Compound & Symmetry & experiment & Theory & Atomic volume [Å^3/atom] \\
\hline
hexagonal MgAu₂Ga & P6₃/mmc & volume = 17.91 Å³/atom (297 K, diffraction) & r²SCAN & 18.1 \\
La2ZnO4 & Pnma & - & HSE & 17.2 \\
KTP-type KGa(PO₄)F & - & - & r²SCAN & 13.1 \\
CaHf6TiCo6PtSb7As & R3m & - & r²SCAN & 19.3 \\
orthorhombic CsRb₂CoO₄(O₂) & Ibam & - & r²SCAN+U & 19.8 \\
tetragonal Sc₂WO₆ & P4₂/mnm & - & HSE & 11.7 \\
hexagonal ordered Ge₀.₅Si₀.₅As & P6₃mc & - & r²SCAN+rVV10 & 23.3 \\
cubic ordered GaAs₀.₇₅P₀.₂₅ & P-43m & - & r²SCAN & 22.1 \\
trigonal RbBiMo₂O₈ & P-3m1 & - & r²SCAN & 20.5 \\
cubic K₂Zn₃Sn₂Sb₆ & I-43m & - & r²SCAN & 29.8 \\
rhombohedral LiNbO₃ & R3c & volume = 10.62 Å³/atom (300 K, diffraction) & r²SCAN & 10.6 \\
tetragonal CdAsP & P4₁2₁2 & - & HSE & 25.6 \\
NaCu3S8 & R-3 & - & r²SCAN & 17.3 \\
orthorhombic SeO₂ & P2₁2₁2₁ & SeO2 (P42/mbc): volume = 14.65 Å³/atom (173 K, diffraction) & r²SCAN+rVV10 & 14.4 \\
tetragonal CdBe₄Te₅ & P-4m2 & - & r²SCAN+rVV10 & 24.7 \\
tetragonal Ga₂GeS & I-42d & - & HSE & 22.3 \\